Pb2AlNbO6 (lead aluminum niobium oxide) [P4/mmm, #123] (in the Pb2SbNbO6 lattice) was studied in DFT (PBE), where its calculated smallest direct gap equals 1.329 eV.
Within PBE0@PBE, In2SeS [P-6m2, #187] (+1.5% (0001) biaxial strain, out-of-plane dimension fixed) is found to have a calculated smallest direct gap of 1.609 eV.
Within mBJ, MgLaScO4 (magnesium lanthanum scandium oxide) [I4mm, #107] is found to have a calculated smallest direct gap of 4.116 eV.
Within r2SCANh, GeCSi10 [Cm, #8] ([010], [001] shear strain component = +2.25%) is found to have a calculated smallest direct gap of 0.565 eV.
Pb4SSe2Te [Pm, #6] was studied in HSE06@PBE, where its calculated smallest direct gap equals 1.525 eV.
Within DFT (PBE), AlAgSSe [Cc, #9] (+1.5% (010) biaxial strain, out-of-plane dimension fixed) is found to have a calculated smallest direct gap of 1.366 eV.
GeSi2N4 [Pm] was studied in HSE06@PBE, where its calculated smallest direct gap equals 5.305 eV.
SnSiO3 [Pm-3m, #221] was studied in DFT (PBE), where its calculated smallest direct gap equals 2.181 eV.
Within revPBE+D3, Zn2MgSeTe2 [P3m1, #156] is found to have a calculated smallest direct gap of 0.826 eV.
A sheet of CuI was studied in HSE06 hybrid DFT, where its calculated smallest direct gap equals 3.439 eV.
lead dibromide [P42/mnm, #136] was studied in DFT (PBE), where its calculated smallest direct gap equals 2.675 eV. Experimentally, PbBr2 (Pnma) has a band gap of 4.1 eV (8 K, two-photon excitation spectroscopy).
Ga2PAs [P3m1] was studied in DFT (PBE), where its calculated smallest direct gap equals 0.701 eV. Experiment gives GaP0.5As0.5 (alloy, F-43m) a smallest direct gap of 2.04 eV (polycrystal, 1e+17 carriers per cm³, 300 K, electroreflectance).
Within LAK, GaAl7P8 (gallium aluminum phosphide) [Pm, #6] (+1% strain applied along the [010] axis) is found to have a calculated smallest direct gap of 2.416 eV.
Within DFT (PBEsol), anatase HfO2 [I41/amd] is found to have a calculated smallest direct gap of 4.645 eV. As measured, HfO2 (monoclinic, P21/c) has a smallest direct gap of 5.61 eV (powder, 300 K, diffuse reflectance).
cubic perovskite potassium trifluorozincate (-2.25% strain applied along the [001] axis) was studied in HSE06@PBE, where its calculated smallest direct gap equals 7.959 eV.
AlGaZnO4 [Imma] was studied in DFT (PBEsol), where its calculated smallest direct gap equals 3.199 eV.